First-principles data

crystal  symmetry  case  method  remark  volume [Å³ per atom]  measured
Mo-Pt compound MoPt₃  I4/mmm, #139  -  DFT (PBEsol)  -  14.9  -
karrooite (magnesium dititanate)  -  -  r2SCAN+rVV10  -  11.3  volume 11.37 Å³/atom (diffraction)
cadmium zinc oxide (CdZn₂O₃)  P6₃mc, #186  -  r2SCAN meta-GGA  -  13.2  -
Mn2Hg2SeTe3  P3m1  -  r2SCAN meta-GGA  not the ground state  32.4  -
antiperovskite Sr₃SnO  -  +2.4% biaxial strain in the (001) plane  HSE06 hybrid DFT  doubtful: the result may have an error that comes from the set-up or the analysis  28.5  -
potassium lutetium telluride (KLuTe₂)  R-3m, #166  -  r2SCAN-L  -  34.2  -
TaOCl₂Br  C2/m, #12  -  PET-OMAD-S+D3(BJ) (machine-learned potential)  -  22.6  -
Y₂S₃ (yttrium sulfide)  Fddd, #70  -  MACE-MPA-0 (machine-learned potential)  -  26.5  Y2S3 (P21/m): volume 23.57 Å³/atom (293 K, diffraction)
Cs₂MgC₂O₆  R-3m, #166  -  DFT (PBEsol)  doubtful: it relaxed to a cell whose proportions differ from the given one's by over 8%  15.4  -
Nb-Co-Zn compound NbCo₂Zn  Fm-3m, #225  -  DFT-LDA  doubtful  12.1  -
La2Co2GeSi  P4mm  -  MACE-MPA-0 (machine-learned potential)  -  20.3  -
ordered Mg₁.₅Zn₀.₅Ag  P4/mmm, #123  -  vdW-DF  -  19.0  -
Al₂CTe  I-42d, #122  -  DFT-LDA  -  18.0  -
La-Pd-Au-Ag compound LaPdAuAg  R3m, #160  -  r2SCAN+SOC  -  22.3  -
SiSe2  C222  -  SCAN+rVV10  -  24.9  SiSe2 (Ibam): volume 28.28 Å³/atom (diffraction)
silver mercury indium sulfide (AgHgInS₃)  Cm, #8  -  SCAN+rVV10  -  24.6  -
Ti-Ta-W-Mo compound TiTaWMo  Pmmm, #47  -  DFT (PBEsol)  -  16.0  -
Cs2SnSb2  Ibam  -  DFT-LDA  -  44.1  -
Sc-Co-Ni compound Sc₃Co₂Ni  P4/mmm, #123  -  PET-OMat-S (machine-learned potential)  -  15.4  -
Cd₂Zn₃STe₄  R3m, #160  -  r2SCAN+rVV10+SOC  -  28.8  -
SnSi7  Pmm2  at 0.5 GPa  GFN1-xTB (tight binding)  -  22.8  -
CO₂ (carbon dioxide)  R-3m, #166  -  r2SCAN+D3(BJ)  doubtful: two programs disagree under rVV10  14.1  CO2 (Pa-3): volume 14.82 Å³/atom (150 K, diffraction)
tin cadmium mercury selenide (SnCd₂Hg₂Se₅)  I-4m2, #119  -  PET-OMat-S (machine-learned potential)  -  32.0  -
La2PtCuZn4  Amm2  -  r2SCAN+SOC  -  19.5  -